With DFT-HSE06, we obtain for a neutral vacant B site in GaPbBO4 in Pnma (28 atoms per supercell) a calculated largest energy gap near the Fermi level of 1.472 eV, a calculated highest occupied to lowest unoccupied eigenvalue gap of 1.399 eV, a net spin magnetization integrated over the cell of 3 μ_B and a highest spin magnetic moment among all atomic sites of 0.783 μ_B.

With r2SCAN+rVV10, we obtain for Pb substituting for Ca in cubic antiperovskite Ca3GeO in Pm-3m (1 in 21) a calculated largest energy gap near the Fermi level of 0.494 eV and a calculated highest occupied to lowest unoccupied eigenvalue gap of 0.494 eV. As measured, Ca3GeO (Imma) has an optical gap of 0.8 eV (from a Tauc plot for a direct gap, at room temperature, by diffuse reflectance, on a pressed powder).

Calculations on a neutral vacant O site (next to 2 Al and 2 Ni) in inverse spinel nickel aluminate in Imma (28 atoms per supercell) with DFT-PBEsol (remark: doubtful: the cell isn't fully relaxed) yield a calculated largest energy gap near the Fermi level of 0.534 eV and a calculated highest occupied to lowest unoccupied eigenvalue gap of 0.000 eV. In the lab, undoped NiAl2O4 (spinel, Fd-3m) shows an optical gap of 3.34 eV (ceramic, 298 K, UV-Vis absorption).

Calculations on N on the O site (3-fold site) in magnesium nickel oxide MgNi4O8 in R-3m (1/16 substitution) with DFT-HSE06 (remark: not the ground state; doubtful) yield a calculated largest energy gap near the Fermi level of 0.928 eV.

With DFT-HSE06, we obtain for Be on the Al site (site 4 of 6) in Al3As2Sb in Pm (1/12 substitution) a calculated largest energy gap near the Fermi level of 1.210 eV and a calculated highest occupied to lowest unoccupied eigenvalue gap of 0.000 eV.

With DFT-HSE06, we obtain for Si on the Ni site in spinel nickel germanate (1/8 substitution) a calculated largest energy gap near the Fermi level of 1.742 eV, a calculated highest occupied to lowest unoccupied eigenvalue gap of 1.742 eV, a net spin magnetization integrated over the cell of 14 μ_B and a highest spin magnetic moment among all atomic sites of 1.733 μ_B.

Calculations on the lanthanum yttrium lutetium oxide LaY2Lu3O9 in Cm with DFT-HSE06 yield a calculated largest energy gap near the Fermi level of 5.321 eV and a calculated highest occupied to lowest unoccupied eigenvalue gap of 5.321 eV.

With rSCAN, we obtain for Rh on the Sn site in rutile tin dioxide (1/16 substitution) (remark: doubtful) a calculated largest energy gap near the Fermi level of 0.636 eV. When undoped SnO2 (tetragonal, P42/mnm) is measured, the band gap is 3.6 eV.

With HSE06@PBE, we obtain for thallium arsenic selenide in R3m a calculated largest energy gap near the Fermi level of 1.201 eV and a calculated highest occupied to lowest unoccupied eigenvalue gap of 1.201 eV. Experiment gives it a band gap of 1.3 eV.

With SCAN+rVV10, we obtain for Ti4Hf4Pb8SeO23 in P1 a calculated largest energy gap near the Fermi level of 2.689 eV and a calculated highest occupied to lowest unoccupied eigenvalue gap of 2.689 eV.

With DFT-PBEsol, we obtain for Hg on the Zn site in sodium zinc arsenate in I-4 (1/5 substitution) a calculated largest energy gap near the Fermi level of 2.484 eV and a calculated highest occupied to lowest unoccupied eigenvalue gap of 2.484 eV.

With DFT-HSE06, we obtain for a neutral vacant In site in a sheet of ordered In0.25Ga0.75Se (32 atoms per supercell) a calculated largest energy gap near the Fermi level of 1.721 eV, a net spin magnetization integrated over the cell of 1 μ_B and a highest spin magnetic moment among all atomic sites of 0.259 μ_B.

With DFT-HSE06, we obtain for P on the O site (site 4 of 4) in copper indium gallium oxide Cu2InGaO4 in Imm2 (1/16 substitution) (remark: doubtful) a calculated largest energy gap near the Fermi level of 0.642 eV, a net spin magnetization integrated over the cell of 1 μ_B and a highest spin magnetic moment among all atomic sites of 0.246 μ_B.

Calculations on MgC2 in P42/mnm with DD-r2SCANH yield a calculated largest energy gap near the Fermi level of 4.793 eV and a calculated highest occupied to lowest unoccupied eigenvalue gap of 4.793 eV.

Calculations on Hf3Ti2S2Se8 in C2/m with r2SCANh yield a calculated largest energy gap near the Fermi level of 0.710 eV and a calculated highest occupied to lowest unoccupied eigenvalue gap of 0.710 eV.

With DFT-HSE06, we obtain for the manganese zinc oxide MnZn2O3 in Cc a calculated largest energy gap near the Fermi level of 1.836 eV, a calculated highest occupied to lowest unoccupied eigenvalue gap of 1.836 eV and a highest spin magnetic moment among all atomic sites of 4.472 μ_B.